DFT results

rock salt thulium arsenide by r2SCAN+D3 → average volume per atom 23.0 Å³ per atom; vs experiment: volume = 23.28 Å³/atom (diffraction)
orthorhombic barium orthosilicate in Pnma, #62 by PET-OMat (a learned potential that was trained on PBE), at its own relaxed structure and not DFT's → average volume per atom 16.6 Å³ per atom; vs experiment: volume = 15.84 Å³/atom (diffraction)
half-Heusler TiPtSn in F-43m by vdW-DF3-opt2 → average volume per atom 19.7 Å³ per atom; vs experiment: volume = 19.48 Å³/atom (diffraction)
α-arsenic telluride in C2/m, #12 by PBE0 → average volume per atom 30.5 Å³ per atom; vs experiment: volume = 28.45 Å³/atom (diffraction)
AlB2-type vanadium diboride by DFT-r2SCAN → average volume per atom 7.8 Å³ per atom; vs experiment: volume = 7.93 Å³/atom (295 K, diffraction)
orthorhombic CaZrO3 in Pnma by rVV10 → average volume per atom 13.2 Å³ per atom; vs experiment: volume = 12.87 Å³/atom (diffraction)
ScAu₂ in I4/mmm, #139 by revTPSS → average volume per atom 17.9 Å³ per atom
Heusler Rh₂MnGe in Fm3̄m, #225 by revPBE → average volume per atom 14.2 Å³ per atom